Computed values

* tetragonal Cs2FeBrF6 (No. 139), spins alternating (001) planes: LDA+U net magnetic moment μ 0.00 μB/atom
* orthorhombic ScFeC2 (No. 38), -0.8% biaxial strain in the (001) plane: GGA-PBEsol net magnetic moment μ 0.20 μB/atom
* monoclinic CoNi2Cu3Al6 (No. 6): HSE net magnetic moment μ 0.09 μB/atom
* VPt3 (P63/mmc): GGA-PBEsol (remark: doubtful: two programs disagree under PBEsol) net magnetic moment μ 0.02 μB/atom [measured: VPt3 (Pm-3m): saturation moment per atom 0.025 μB (4.2 K, high-field magnetization to 150 kOe)]
* orthorhombic Pd3Co3Ni (No. 42), on the lattice of Fe3Co3Ni: GGA-PBEsol net magnetic moment μ 0.92 μB/atom
* tetragonal EuSrTi2O6 (No. 121), -1.5% biaxial strain in the (001) plane: GGA-PBEsol net magnetic moment μ 0.68 μB/atom
* CrBiSe2 (R-3m), on the lattice of CrBiS2: HSE net magnetic moment μ 0.00 μB/atom
* AgTmS2 (R-3m), on the lattice of KTmS2: HSE (remark: doubtful: the cells may be in different spin or electronic states, so their differences needn't come from the stated change) net magnetic moment μ 0.50 μB/atom
* CeWO4 (C2/c): r²SCAN net magnetic moment μ 0.03 μB/atom
* rhombohedral MnPdS2 (No. 166): MVS net magnetic moment μ 0.74 μB/atom
* Fe5Co3B8 (Cm): WC net magnetic moment μ 0.37 μB/atom
* trigonal VTi3S4Te4 (No. 156), on the lattice of VSn3S4Te4: LDA net magnetic moment μ 0.10 μB/atom
* orthorhombic IrPO2F6 (No. 65): rev-vdW-DF2 net magnetic moment μ 0.20 μB/atom
* orthorhombic ZrTaVMoS8 (No. 25): rVV10 net magnetic moment μ 0.09 μB/atom
* rhombohedral CaLa2MnO6 (No. 148): r²SCAN net magnetic moment μ 0.30 μB/atom
* hexagonal ReVS2Se2 (No. 187), on the lattice of ZrVS2Se2: r2SCAN+rVV10 net magnetic moment μ 0.31 μB/atom